Benchmark for La3Mn2Sb3O14 (R-3m)

Lattice constant a: calculated: DFT (r2SCAN) 7.559 Å | experiment: 7.539 Å (295 K, X-ray powder diffraction)
Lattice constant c: calculated: DFT (r2SCAN) 17.77 Å | experiment: 17.789 Å (295 K, X-ray powder diffraction)